DFT (r2SCAN) run on Tc2Ge (I4/mmm) finished: modulus of rigidity = 101 GPa, E-modulus = 269 GPa
DD-RSH-CAM with spin-orbit coupling run on MgGaAlO4 (P4_122) finished: computed band gap Eg = 7.45 eV
B3LYP run on ordered Sr0.125Ca0.875Zn3O4 (P1) finished: net spin moment = 0.00 μB/atom
DFT (r2SCAN) run on LuBiO2 (R-3m) finished: volume = 17.5 A^3/atom
DFT (r2SCAN) run on In2TeS2 (I41md) finished: ρ_calc = 4.34 g/cm^3, signed distance to the hull of all other phases (positive above) = 17 meV/atom, atomisation energy per atom = 3.24 eV/atom
DFT (r2SCAN) run on NaAg5 (P6/mmm), (20-21) slab finished: E_vac − EF = 3.74 eV
DFT (r2SCAN) run on TmMoO4 (P-1) finished: modulus of rigidity = 61 GPa, E-modulus = 155 GPa
DFT (r2SCAN) run on Cu3Sn (Cmcm), (001) slab finished: E_vac − EF = 4.66 eV
r2SCAN+rVV10 run on AgScSe2 (R3m) finished: net spin moment = 0.00 μB/atom
DFT (r2SCAN) run on HoGa31O48 (P1), (1-11) slab finished: specific surface energy = 1.38 J/m2
DFT (PBEsol) run on AlN finished: modulus of rigidity = 119 GPa, E-modulus = 298 GPa; vs experiment: shear modulus = 130.8 GPa, Young's modulus = 320 GPa (ceramic, 170 W/m/K grade substrate)
DFT (r2SCAN) run on Li3CuO3 (P4_2/mnm) finished: ρ_calc = 3.29 g/cm^3, signed distance to the hull of all other phases (positive above) = -44 meV/atom, atomisation energy per atom = 4.08 eV/atom; vs experiment: density = 3.17 g/cm³ (Li3AuO3 type, powder)
revTPSS run on Nb6PdGa (Pm-3) finished: formation energy from the elements = -0.19 eV/atom
hybrid DFT (HSE06) run on SrAu2GeSe4 (C222_1) finished: computed minimum direct energy gap = 1.06 eV
r2SCAN+rVV10 run on MgHgSe2 (Pmn21), neutral Mg vacancy finished: net magnetic moment of the vacancy supercell relative to the pristine supercell = 0.00 μB
DFT (r2SCAN) run on Pb3ZrTi2O9 (Pmm2) finished: computed minimum direct energy gap = 2.66 eV
HSEsol run on Sr8Ca15MnSb16 (Cm) finished: computed band gap Eg = 1.55 eV
hybrid DFT (HSE06) run on cubic BaTiO3 finished: computed band gap Eg = 3.25 eV; vs experiment: band gap = 3.41 eV (thermal gap from high-temperature equilibrium conductivity (above 600 C), conductivity minimum vs PO2)
DFT (r2SCAN) run on Ti4VC5 (I4/mmm) finished: formation energy from the elements = -0.89 eV/atom
DFT (r2SCAN) run on Co3Ga2 (P4/mmm) finished: formation energy from the elements = -0.13 eV/atom
the study of adsorption in BEEF-vdW (on RPBE's structures) run on B19 MoPt, (001) slab finished: BEEF-vdW ensemble uncertainty in the O adsorption energy = 0.14 eV, BEEF-vdW ensemble uncertainty in the N adsorption energy = 0.25 eV, BEEF-vdW ensemble standard deviation of E_ads(N) − E_ads(O) = 0.27 eV
DFT (r2SCAN) run on TaV5C4 (C2/m) finished: modulus of rigidity = 123 GPa, E-modulus = 315 GPa
the study of doping limits (r2SCAN+rVV10, against HSE06's band edges) run on CsDyZnSe3 (Cmcm) finished: n-type doping limit below the CBM = 0.54 eV, EF − EV at the p-type doping limit = -0.21 eV, larger of the doping-limit offsets EC − E_lim(n) and E_lim(p) − EV = 0.54 eV
r2SCAN+rVV10 run on LiHoS2 (R-3m) finished: B0 = 55 GPa
DFT (r2SCAN) run on Pd4AgAl (C2/m) finished: net spin moment = 0.00 μB/atom
r2SCAN+rVV10 run on Ba2CdAs2 (Ibam) finished: computed band gap Eg = 0.95 eV
DFT (r2SCAN) run on V2Co (I4/mmm) finished: modulus of rigidity = 58 GPa, E-modulus = 158 GPa
DFT (r2SCAN) run on Sc6As2S (C2/m) (remark: the magnetic order is undecided) finished: max. atomic moment = 0.25 μB, magnetic polarization J = 0.00 T, modulus of the electron spin polarization P(EF) = 0.00 %, magnetic energy difference ΔE = E_other − EFM (lowest-energy other order) = -4 meV per magnetic atom
hybrid DFT (HSE06) run on Ag2ZnSnTeSe3 (Cm) finished: computed band gap Eg = 0.48 eV
r2SCAN+rVV10 run on hcp Co (P6_3/mmc), no spin finished: ρ_calc = 9.92 g/cm^3, atomisation energy per atom = 4.47 eV/atom, density of states at the Fermi energy = 2.516 per eV per atom; vs experiment: Co (P63/mmc): cohesive energy = 439 kJ/mol (heat of atomization); Co (α, hexagonal, P63/mmc): density = 8.85 g/cm³ (293 K)
DFT (r2SCAN) run on Pb8Te (R-3m) finished: volume = 31.2 A^3/atom
DFT (r2SCAN) run on Sr3(BO3)P (P6_3/mmc) finished: volume = 19.1 A^3/atom; vs experiment: volume = 19.02 Å³/atom (diffraction)